{"formula": "S₅Se₃Sn₂Ti₂", "sg": "P3m1, trigonal", "xc": "HSE06+D3", "volume per atom [Å^3/atom]": 23}
{"formula": "A15 Ti3Ir", "sg": "Pm-3n", "xc": "SevenNet-0 (machine-learned potential)", "volume per atom [Å^3/atom]": 16, "experiment": "volume 15.64 Å³/atom (diffraction)"}
{"formula": "Cd4MgHgSe4Te2", "sg": "Pmm2", "case": "at 1.5 GPa", "xc": "DFT (PBEsol)", "volume per atom [Å^3/atom]": 29}
{"formula": "mercury vanadium oxide HgV₂O₆", "sg": "Amm2, orthorhombic", "xc": "hybrid DFT (HSE06)", "volume per atom [Å^3/atom]": 18, "experiment": "HgV2O6 (Pbca): volume 11.69 Å³/atom (293 K, diffraction)"}
{"formula": "V4W3", "sg": "I4/mmm", "xc": "PET-OMat-S (machine-learned potential)", "volume per atom [Å^3/atom]": 15}
{"formula": "BiMg₂P₂Pb₂SbSr₂", "sg": "Cm, monoclinic", "xc": "DFT (PBEsol)", "volume per atom [Å^3/atom]": 28}
{"formula": "NdAlSi2", "sg": "P-3m1", "case": "+1.6% biaxial strain in the (0001) plane", "xc": "DFT (PBEsol)", "volume per atom [Å^3/atom]": 20}
{"formula": "Ga₃In₃PSb₅", "sg": "Pm, monoclinic", "case": "+2.4% uniaxial strain along [001]", "xc": "DFT (r2SCAN)", "volume per atom [Å^3/atom]": 31}
{"formula": "As₄CdGe₂Zn", "sg": "I4̄, tetragonal", "case": "+1.6% uniaxial strain along [001]", "xc": "DFT (PBEsol)", "volume per atom [Å^3/atom]": 24}
{"formula": "wurtzite InSb", "sg": "P6₃mc, hexagonal", "case": "-1.2% uniaxial strain along [0001]", "xc": "DFT (PBEsol)", "volume per atom [Å^3/atom]": 34, "experiment": "unstrained InSb (F-43m): volume 34.12 Å³/atom (diffraction)"}
{"formula": "Sn5Ge10Pb", "sg": "P3m1", "case": "-1% biaxial strain in the (0001) plane", "xc": "DFT (PBEsol)", "volume per atom [Å^3/atom]": 27}
{"formula": "hafnium titanium selenide Hf₂TiSe₆", "sg": "C2/m, monoclinic", "xc": "r²SCAN+rVV10", "volume per atom [Å^3/atom]": 25}